Calculated properties

HfZrTi2NbN5 [Imm2], +1% uniaxial strain along [010] / PBEsol / calculated band gap: 0.00 eV
CsCl-type AuTi / PET-OMat-S (machine-learned potential) / mean atomic volume: 17.5 Å³ per atom; vs lab value: volume = 17.23 Å³/atom (diffraction)
cubic BaNbO3 / PET-OMat-S (machine-learned potential) / polycrystalline longitudinal elastic wave velocity vl: 6.493 km s⁻¹ / polycrystalline transverse sound velocity: 3.608 km s⁻¹ / θD from the mean sound velocity: 492.7 K
CdI2-type nickel ditelluride / r2SCAN+rVV10 / D(E) averaged from about 0.2 eV below to about 0.2 eV above EF: 0.500 states/eV per atom / average band velocity magnitude at EF: 6.222 10⁵ m/s
orthorhombic boron nitride [Fmm2, #42], [010] axis strained uniaxially by +2% / rev-vdW-DF2 / ΔE vs. the undeformed cell: 0.207 meV/atom / σ (uniaxial, tension positive): 0.633 GPa
MgAl2PbO6 [P4/mmm], at 1.5 GPa / r2SCAN / D(E) averaged from about 0.2 eV below to about 0.2 eV above EF: 0.625 states/eV per atom
body-centered cubic elemental silver / LDA / D(E) averaged from about 0.2 eV below to about 0.2 eV above EF: 0.269 states/eV per atom / average band velocity magnitude at EF: 13.96 10⁵ m/s / elastic stiffness c11: 126.8 GPa / elastic stiffness c12: 139.3 GPa / elastic stiffness c44: 78.56 GPa
hexagonal indium monotelluride [P63/mmc, #194] / PBE+D3(BJ) / mean atomic volume: 35.4 Å³ per atom; vs lab value: InTe (Fm-3m): volume = 29.22 Å³/atom (diffraction)